Computed values

| Formula | Space group | Case | Functional | Remark | Mean atomic volume [Å^3/atom] | lab value |
|---|---|---|---|---|---|---|
| Rh4Co4Hg4Al3Ga | P-43m | at 3 GPa | PET-OMat-S (machine-learned potential) | - | 14.6 | - |
| rhombohedral Ag3VSSe3 | #160 | - | HSE | - | 29.7 | - |
| tetragonal Sr5CaLi4 | #123 | - | r²SCAN | - | 41.0 | - |
| tetragonal Y10CdAg | #139 | - | r²SCAN | - | 30.6 | - |
| tetragonal PdCuSb4 | #123 | - | r²SCAN | - | 23.8 | - |
| orthorhombic TaCoNi2Si5 | #44 | - | r²SCAN | - | 13.6 | - |
| tetragonal BeCd3S4 | #121 | - | r²SCAN | - | 22.1 | - |
| trigonal Ba2I3Br | #164 | - | r²SCAN | - | 40.3 | - |
| NiAs-type niobium monosulfide | - | - | PET-MAD-S 1.6 (machine-learned potential) | - | 15.7 | volume = 15.42 Å³/atom (diffraction) |
| orthorhombic BaEr2CoO5 | #71 | - | PET-OMat-S (machine-learned potential) | - | 13.8 | volume = 13.67 Å³/atom (diffraction) |
| tetragonal UCoSb2 | #129 | - | MS0 | not the ground state | 20.5 | - |
| HgGaSbTe | R3m | - | PBEsol+D3(BJ) | - | 30.1 | - |
| W4BC | P2/c | +1.5% biaxial strain in the (100) plane | GGA-PBEsol | - | 12.8 | - |
| tetragonal Ti6ScInN2 | #123 | - | r²SCAN | - | 15.0 | - |
| tetragonal AgCuBi | #139 | uniaxial strain ε = +1.2% along [100] | GGA-PBEsol | - | 19.6 | - |
| tetragonal ScMnGe | #139 | - | HSE | - | 18.7 | - |